DFT results

Calculations on tetragonal Ba₂IrO₄ in I4/mmm, tetragonal with DFT (PBEsol) yield an average volume per atom of 14.9 Å3/atom.
When AlCu (C2/m) is measured, the volume is 14.03 Å³/atom (diffraction). With r2SCAN meta-GGA, we obtain for eta2-AlCu an average volume per atom of 13.7 Å3/atom.